DFT results

PBEsol gives InSc4N5 (space group I4/m) an atomic volume of 11 Å3/atom.

LDA predicts that MgZnO2 (space group C2/m) has a calculated band gap of 2.6 eV. In experiments on Mg0.5Zn0.5O (alloy), the band gap is 4.5 eV (film).

r2SCAN gives LuVS4 (space group I4_1/amd) (-3% uniaxial strain along [110]) an avg. transverse strain εT of 1.223 %.

GLLB-SC gives TiGeO4 (space group Cmmm) a calculated minimum direct band gap of 3.178 eV.

r2SCAN predicts that IrRh2NiAl4 (space group Pmm2) (remark: doubtful: it includes the strain energy of another functional's geometry) has a formation energy of -1.0 eV per atom.

PBEsol gives RuCoB2 (space group P2_1/m) a ρ of 8.790 g/cm³, a ⟨dNN⟩ of 2.065 Å, an a-axis length of 4.066 Å, a lattice parameter b of 3.321 Å, a unit cell dimension c of 5.431 Å and a ∠(a, c) of the conventional cell of 110.6 degrees.

PBE predicts that KYS2 (space group R-3m) (+1.5% uniaxial strain along [1-100]) (remark: without LO-TO splitting) has a highest Γ-point phonon frequency of 262 1/cm.

PBEsol predicts that HfSi2N4 (space group R3m) has an atomic volume of 10 Å3/atom.

PBEsol gives NaMgAs (space group P4/nmm) an arithmetic mean of the Voigt and Reuss shear moduli of 21.14 GPa, a Hill Young's modulus EH of 52.83 GPa, an elastic stiffness coefficient c11 of 78.79 GPa, an elastic stiffness coefficient c12 of 6.61 GPa and an elastic stiffness coefficient c13 of 19.95 GPa.

PBE predicts that β-Si3N4 (space group P63/m) (started as P63/m) (remark: doubtful) has a formation energy of -1.0 eV per atom. In experiments on Si3N4 (P63/m), the formation enthalpy is -828 kJ/mol (powder, 298.15 K, fluorine combustion calorimetry).

PBEsol predicts that GaB2N3 (space group Imm2) has a total (electronic + ionic) dielectric constant of 9.

PBE+D3(BJ) predicts that W3MoSe4Te4 (space group Pmm2) (-1.5% biaxial strain in the (010) plane) has a hole conductivity effective mass (directional harmonic mean) of 0.572 m_e, a strain energy per atom of 6.042 meV per atom and a ⟨σ∥⟩ (tension positive) of -2.907 GPa.

PW91 gives MoWO6 (space group P4/mmm) (remark: doubtful: the gap is so narrow that the bands may be inverted) a conduction-band effective mass of 0.22 m_e.

PBE+D3(BJ) predicts that AuBiPF (space group P3m1) has a formation energy of -0.4 eV per atom.

Stillinger-Weber (force field) predicts that Hg4SSeTe2 (space group P3m1) (+1.6% uniaxial strain along [0001]) has a strain energy per atom of 1.277 meV per atom and a uniaxial tensile stress (negative in compression) of 0.861 GPa.

PET-OMat-S (machine-learned potential) gives W4Ti (space group R-3m) a bulk modulus of 252 GPa.

r2SCAN+rVV10 gives a sheet of Mo2SSe3 (remark: doubtful) a conduction band minimum below the vacuum level of 4.3 eV.

PBEsol predicts that NaAuSe (space group P6_3/mmc) has a ρ of 7.318 g/cm³, a ⟨dNN⟩ of 2.772 Å, an a-axis length of 4.387 Å, a unit cell dimension c of 8.138 Å and a ⟨dNN⟩ (Na site, 12-fold coordination) of 3.249 Å.

PET-OMat-S (machine-learned potential) gives Sc5Al2N7 (space group C2/m) a lowest ω_opt(Γ) (< 0 if imaginary) of 115.3 1/cm.

LDA predicts that SrCu2As2 (space group I4/mmm) (on the lattice of SrPd2As2) has an electronic density of states near the Fermi level (within about 0.2 eV) of 0.304 states/eV per atom.

PET-OMat-S (machine-learned potential) predicts that In2GaP2As (space group Cm) has an atomic volume of 26 Å3/atom.

PBE predicts that tetragonal PTO has a formation energy of -2.3 eV per atom. When it is measured, the formation enthalpy is -1145.2 kJ/mol, or -2.3738 eV/atom (tetragonal, 298 K).

MACE-MPA-0 (machine-learned potential) gives BaGaAlTe4 (space group I222) (remark: without LO-TO splitting) a highest Γ-point phonon frequency of 297 1/cm.

PBEsol predicts that RhCo (space group P-6m2) has an electronic density of states near the Fermi level (within about 0.2 eV) of 1.148 states/eV per atom, an average Fermi velocity of 3.466 10⁵ m/s, a spin polarization P close to the Fermi level of -15.83 % and a largest local magnetic moment (spin contribution) of 1.899 μ_B.